Computed values

compound & space group & case & theory & result & measured \\
\hline
orthorhombic Ta$_2$O$_5$ (tantalum pentoxide) & Cmmm & -2.4% (001) biaxial strain & GGA-PBEsol & V/N 13.2 Å³ per atom & unstrained Ta2O5 (Pmmm): volume 12.73 Å³/atom (diffraction) \\
monoclinic Bi$_4$O$_4$SeTe & C2/m & - & GGA-PBE & enthalpy of formation -0.93 eV atom⁻¹ & - \\